* Ni$_2$InSn$_2$, thin (100)-oriented layer, about 9 Å thick ({100} on the underlying tetragonal axes), with Si for the outermost Sn: r2SCAN density of states within about 0.2 eV of the Fermi level 0.501 states/eV per atom
* Sr$_2$Zn$_2$HgAl (P$\bar{6}$m2, hexagonal): AM05 volume 24.9 Å³/atom
* Ca2PdH4 (I4/mmm): PBEsol mean electron effective mass 0.20 m_e
* Sr$_8$AuAs$_5$ (I$\bar{4}$, tetragonal): r2SCAN lattice constant a 9.520 Å, lattice constant c 9.440 Å
* Hf2Sn (I4/mcm): PET-OMAD-S (machine-learned potential) elastic constant C44 70.94 GPa, Poisson's ratio (Hill average) 0.285, longitudinal speed of sound in a polycrystal 3.986 km/s, transverse speed of sound in a polycrystal 2.185 km/s, elastic Debye temperature 260.2 K
* ScZr2Zn6 (P6/mmm): r2SCAN density of states within about 0.2 eV of the Fermi level 0.631 states/eV per atom
* Sc5InN6 (P2/m), Sn substituting for Sc (site 3 of 3), 1 in 10: r2SCAN lattice constant a 5.568 Å, lattice constant b 3.215 Å, lattice constant c 7.852 Å, mean distance from the doped site to its 6 nearest neighbours 2.242 Å, change in volume per atom 0.324 %
* Ni$_3$CuAl$_4$ (Pmmm, orthorhombic), Ge substitutional on Al (Ge$_\text{Al}$) (next to 8 Ni), 1 in 16: LDA density of states within about 0.4 eV of the Fermi level 0.325 states/eV per atom
* YNi$_3$AlTl (Imma, orthorhombic): r2SCAN density of states within about 0.4 eV of the Fermi level 0.776 states/eV per atom, energy of mixing from YNi3Al2 and YNi3Tl2 in the Cmmm structure 9.503 meV/atom
* NbMo8 (I4/mmm), (110) surface, 20.0 Å film: r2SCAN+D3(BJ) surface energy 3.59 J/m2
* La2Ni7 (R-3m): PBEsol net magnetic moment 0.10 μB/atom; vs expt.: La2Ni7 (P63/mmc): saturation moment per atom 0.06778 μB (polycrystal, in a saturating field, 5 K, magnetisation to 9 T)
* FeNi5Ga2 (I4/mmm), (100) surface, 9.2 Å film: HSE06 net magnetic moment 0.74 μB/atom
* Y$_5$Ir$_2$In$_4$ (Pbam, orthorhombic), neutral In-on-Ir antisite (In$_\text{Ir}$), 44-atom cell, from the pure elements: PBEsol formation energy 0.98 eV
* CsIBr$_2$ (R$\bar{3}$m, rhombohedral), (11$\bar{2}$0)-oriented surface, 6.4 Å film: r2SCAN surface energy 0.07 J/m2
* Mn2GeBr6 (C2/m), sheet, 2 layers: vdW-DF-C09 net magnetic moment 1.11 μB/atom
* Sc$_4$AgCu$_2$Ga (R$\bar{3}$m, rhombohedral), (10$\bar{1}$0)-oriented surface, 4.0 Å film: PBEsol work function 3.36 eV